Crystal & Symmetry & System & Method & Remark & Result & experiment \\
\hline
Mn2FeSi & P4/mmm & - & MACE-MPA-0 (machine-learned potential) & - & arithmetic mean of the Voigt and Reuss shear moduli 67.06 GPa; Hill Young's modulus E$_H$ 172.6 GPa; elastic constant C$_{11}$ 182.2 GPa; elastic constant C$_{12}$ 87.58 GPa; elastic constant C$_{13}$ 127.9 GPa; elastic constant C$_{33}$ 169.6 GPa & - \\
CuAu-type NbIr & - & under uniaxial strain of +2% in the [001] direction & AM05 & - & D(E) averaged from about 0.2 eV below to about 0.2 eV above E$_F$ 0.873 states/eV per atom; average Fermi velocity 6.105 10⁵ m/s; σ$_{uniaxial}$ (tensile > 0) 5.950 GPa & - \\
alpha-diplatinum silicide & - & - & vdW-DF-cx & - & elastic constant C$_{13}$ 182.4 GPa; elastic constant C$_{33}$ 254.4 GPa; elastic constant C$_{44}$ 58.32 GPa; ν$_H$ 0.372; polycrystalline longitudinal elastic wave velocity v$_l$ 4.517 km/s; transverse sound velocity v$_t$ of the polycrystalline aggregate 2.038 km/s & - \\
monoclinic Po$_3$AsP & P2/c, No. 13 & +0.75% biaxial strain parallel to (100) & rev-vdW-DF2 & - & strain energy per atom 0.743 meV per atom; half-trace of the in-plane stress tensor (compression negative) 0.522 GPa & - \\
tetragonal K$_2$BaTa$_2$O$_7$ & I4/mmm, No. 139 & - & LDA & - & lowest ω$_{opt}$(Γ) (< 0 if imaginary) 71.98 cm-1 & - \\
tetragonal Pd$_3$NiAu$_2$ & P4/mmm, No. 123 & nonmagnetic calculation & LDA & doubtful: it includes the strain energy of another functional's geometry & energy with respect to the ferromagnetically initialized state 62.10 meV per Ni atom & - \\
rhombohedral Al$_2$CS & R-3m, No. 166 & - & r²SCAN & - & E$_f$ -0.53 eV/atom & - \\
monoclinic V$_3$SnO$_8$ & P2, No. 3 & - & PET-OMat-S (machine-learned potential) & - & average volume per atom 10.8 Å³/atom & - \\
W2Sn3S3Se7 & P3m1 & - & rev-vdW-DF2 & - & D(E) averaged from about 0.4 eV below to about 0.4 eV above E$_F$ 0.330 states/eV per atom & - \\
RuCuAl4 & C2/m & - & GGA-PBEsol & - & E$_f$ -0.36 eV/atom & - \\
MgCd4STe4 & I-4m2 & - & BLYP & - & calculated band-gap energy 0.94 eV & - \\
cubic Ba$_2$HgMoO$_6$ & Fm-3m, No. 225 & - & HSE06 & - & average volume per atom 15.0 Å³/atom & - \\
USbAsO$_6$ & - & nanosheet, ε$_{biax}$ = +2% in plane & r²SCAN & - & calculated minimum direct band gap 2.279 eV & - \\
monoclinic RhCoRu$_2$Ni$_2$ & Cm, No. 8 & - & GGA-PBEsol & - & minimum first-shell distance around Rh 2.552 Å; maximum distance from Rh to its first-shell neighbors 2.640 Å & - \\
rhombohedral Ni$_3$PO$_7$ & R3m, No. 160 & - & GGA-PBEsol & not the ground state; doubtful & D(E) averaged from about 0.4 eV below to about 0.4 eV above E$_F$ 0.647 states/eV per atom & - \\
orthorhombic NiPdIn$_2$ & Pmm2, No. 25 & - & r²SCAN & - & theoretical density 10.04 g/cm³; mean nearest-neighbour (NN) spacing 2.725 Å; a 3.214 Å; unit cell dimension b 4.518 Å; length of lattice vector c 13.49 Å & - \\
ε-dititanium nitride & P4$_2$/mnm, No. 136 & under uniaxial strain of -3% in the [001] direction & WC & - & calculated band-gap energy 0.00 eV & - \\
tetragonal YScZnIn & P4$_2$/mmc, No. 131 & - & PET-MAD-S 1.6 (machine-learned potential) & - & relative energy E$_{rel}$ (reference: F-43m ordering) 12.59 meV per atom & - \\
orthorhombic NiGe & Pnma & - & GGA-PBEsol & - & average volume per atom 13.1 Å³/atom & volume 13.40 Å³/atom (diffraction) \\
trigonal VNi$_4$Si$_5$ & P3m1, No. 156 & - & MACE-MPA-0 (machine-learned potential) & - & E$_f$ -0.33 eV/atom & - \\
orthorhombic RuCoNiCu$_2$Al$_5$ & Amm2, No. 38 & under uniaxial strain of -2.4% in the [001] direction & PET-OMat-S (machine-learned potential) & - & strain energy per atom 4.777 meV per atom; σ$_{uniaxial}$ (tensile > 0) -4.905 GPa & - \\
orthorhombic ordered NiSn$_{0.25}$Si$_{0.75}$ & Cmm2, No. 35 & - & MACE-MPA-0 (machine-learned potential) & doubtful: it relaxed to a cell whose proportions differ from the given one's by over 8% & lowest ω$_{opt}$(Γ) (< 0 if imaginary) -40.05 cm-1 & - \\
monoclinic AlNi$_2$Cu$_5$ & C2/m, No. 12 & - & GGA-PBEsol & - & D(E) averaged from about 0.2 eV below to about 0.2 eV above E$_F$ 0.398 states/eV per atom & - \\
trigonal BaFeRhO$_6$ & P312, No. 149 & at p = 1.5 GPa & GGA-PBEsol & doubtful & B$_0$ 106 GPa & - \\
tetragonal MnCo$_2$InN & P4/mmm, No. 123 & under uniaxial strain of -1.6% in the [001] direction & HSE06 & - & highest spin moment of any atom 3.611 μ_B & - \\
hexagonal vanadium ditelluride & P6$_3$mc, No. 186 & - & HSE06 & doubtful & magnetic moment 0.45 μB/atom & - \\
orthorhombic Ba$_5$SrTi$_4$O$_{14}$ & Amm2, No. 38 & at p = 3 GPa & rigid-ion Morse (force field) & - & average volume per atom 13.8 Å³/atom & - \\
Y2BiO2 & I4/mmm & +2.4% uniaxial strain along [100] & HSE06 & - & D(E) averaged from about 0.2 eV below to about 0.2 eV above E$_F$ 0.108 states/eV per atom & - \\
triclinic Ag$_5$Sn$_2$ & P-1, No. 2 & -1.6% biaxial strain parallel to (010) & r²SCAN & - & a 5.047 Å; unit cell dimension b 5.276 Å; length of lattice vector c 5.344 Å; theoretical density 9.551 g/cm³; mean nearest-neighbour (NN) spacing 2.873 Å; minimum first-shell distance around Ag 2.823 Å & - \\
TaNi6Cd & P4/mmm & - & r²SCAN & doubtful: two programs disagree under PBEsol & n(589 nm) 2.860 & - \\
rhombohedral tungsten(VI) oxide & R-3c, No. 167 & keeping the TeO$_3$ lattice & PET-MAD-S 1.6 (machine-learned potential) & - & arithmetic mean of the Voigt and Reuss shear moduli 88.44 GPa; Hill Young's modulus E$_H$ 197.6 GPa; elastic constant C$_{11}$ 192.8 GPa; elastic constant C$_{12}$ -40.24 GPa; elastic constant C$_{13}$ 72.72 GPa; elastic constant C$_{33}$ 266.6 GPa & - \\
monoclinic ordered GaSe$_{0.5}$S$_{0.5}$ & P2/m, No. 10 & - & HSE06 & doubtful: it includes the strain energy of another functional's geometry & E$_f$ -0.59 eV/atom & - \\